{"formula": "rubidium scandium sulfide (RbScS2)", "sg": "P-3m1, #164", "xc": "DFT-HSE06", "theoretical min. direct gap [eV]": 3.215}
{"formula": "ilmenite-type ZnSnO3", "sg": "R-3", "experimental value": "band gap 3.7 eV (powder, optical absorption)", "xc": "HISS", "theoretical min. direct gap [eV]": 4.743}
{"formula": "CaSrSTe", "sg": "R3m, #160", "xc": "optPBE-vdW", "theoretical min. direct gap [eV]": 2.351}
{"formula": "ordered Rb1.5K0.5Te", "sg": "P-4m2, #115", "xc": "DFT-HSE06", "theoretical min. direct gap [eV]": 2.718}
{"formula": "zinc gallium aluminum oxide (Zn2Ga3AlO8)", "sg": "R-3m, #166", "xc": "DD-RSH-CAM", "theoretical min. direct gap [eV]": 6.604}
{"formula": "BaSr2ZnSi2O8", "sg": "P-3m1, #164", "case": "(11-20) plane strained biaxially by -0.75%", "xc": "DFT-r2SCAN", "theoretical min. direct gap [eV]": 5.550}
{"formula": "Ba2HfPtO6", "sg": "Fm-3m", "xc": "DFT (LDA)", "theoretical min. direct gap [eV]": 1.822}
{"formula": "ordered AgBr0.2I0.8", "sg": "I4/mmm, #139", "xc": "PBEsol+D3(BJ)", "theoretical min. direct gap [eV]": 2.035}
{"formula": "lithium copper aluminum telluride (LiCuAl2Te4)", "sg": "I-4, #82", "xc": "DFT (LDA)", "theoretical min. direct gap [eV]": 1.626}
{"formula": "Cs2PoBrCl5", "sg": "I4mm, #107", "xc": "DD-r2SCANH", "theoretical min. direct gap [eV]": 5.444}
{"formula": "ordered Ga0.75Al0.25Sb", "sg": "Cm, #8", "xc": "DFT-r2SCAN", "theoretical min. direct gap [eV]": 0.712}
{"formula": "sodium thallium sulfide (NaTlS2)", "sg": "P-6m2, #187", "xc": "DFT-HSE06", "theoretical min. direct gap [eV]": 0.858}
{"formula": "Bi2O2Se", "sg": "I4/mmm", "case": "+2% biaxial strain in the (100) plane", "xc": "DFT-r2SCAN", "theoretical min. direct gap [eV]": 1.507}
{"formula": "GeSi3", "sg": "Pmn21", "xc": "DFT-HSE06", "theoretical min. direct gap [eV]": 1.194}
{"formula": "indium aluminum nitride (In2AlN3)", "sg": "P6_3mc, #186", "xc": "HSEsol", "theoretical min. direct gap [eV]": 1.474}
{"formula": "Zn4S2SeTe", "sg": "P-4m2, #115", "xc": "r2SCAN+D3(BJ)-ATM", "theoretical min. direct gap [eV]": 1.623}
{"formula": "sodium aluminum bismuth oxide (NaAl2BiO6)", "sg": "R3, #146", "xc": "HISS", "theoretical min. direct gap [eV]": 2.879}
{"formula": "ordered Hg0.25Zn0.75Te", "sg": "Amm2, #38", "xc": "LAK", "theoretical min. direct gap [eV]": 1.066}
{"formula": "beta-Zn2P2O7", "sg": "C2/m, #12", "xc": "DFT-HSE06", "theoretical min. direct gap [eV]": 6.456}
{"formula": "InAl4P2Sb3", "sg": "R3m", "case": "at 4 GPa", "xc": "HISS+SOC", "theoretical min. direct gap [eV]": 1.205}
{"formula": "InAlPAs", "sg": "Pmm2, #25", "case": "(001) plane strained biaxially by +2%", "xc": "LMBJ", "theoretical min. direct gap [eV]": 1.801}
{"formula": "Pb3CdTe4", "sg": "Pmmm", "case": "+2% biaxial strain in the (001) plane", "xc": "DFT-HSE06", "remark": "doubtful: the gap is so narrow that the bands may be crossed or inverted", "theoretical min. direct gap [eV]": 1.068}
{"formula": "ZrGeO4", "sg": "Cmmm, #65", "case": "-1.5% strain applied along the [100] axis", "xc": "DD-r2SCANH", "theoretical min. direct gap [eV]": 3.849}
{"formula": "TlAsSe2", "sg": "R3m, #160", "case": "lattice fixed to that of TlAsTe2", "xc": "DFT-HSE06", "theoretical min. direct gap [eV]": 1.341}
{"formula": "tin bromide (SnBr2)", "sg": "C2/m, #12", "case": "-0.75% strain applied along the [100] axis", "experimental value": "unstrained SnBr2 (Pnma): band gap 3.4 eV", "xc": "DFT-HSE06", "theoretical min. direct gap [eV]": 2.757}
{"formula": "osmium bismuth antimonide (OsBiSb)", "sg": "Pmn2_1, #31", "xc": "DFT-HSE06", "theoretical min. direct gap [eV]": 1.178}
{"formula": "CdHg4Zn3S8", "sg": "R3m", "xc": "DFT-HSE06", "theoretical min. direct gap [eV]": 1.166, "hole effective mass (harmonic mean over directions) [m₀]": 0.336}
{"formula": "BeZnSeTe", "sg": "R3m, #160", "xc": "DFT-r2SCAN", "theoretical min. direct gap [eV]": 1.939}
{"formula": "lucabindiite (KAs4O6Cl)", "xc": "r2SCAN0", "theoretical min. direct gap [eV]": 5.874}
{"formula": "Ruddlesden–Popper Sr3Ti2O7", "sg": "I4/mmm, #139", "xc": "RS-DDH", "theoretical min. direct gap [eV]": 4.100}
{"formula": "Sr2Ca4TeSe5", "sg": "C2", "case": "+2.25% shear strain between [100] and [010]", "xc": "GW (G₀W₀@r2SCAN)", "theoretical min. direct gap [eV]": 4.184}
{"formula": "hafnium tin oxide (HfSnO4)", "sg": "Cmmm, #65", "xc": "DSH", "theoretical min. direct gap [eV]": 5.211}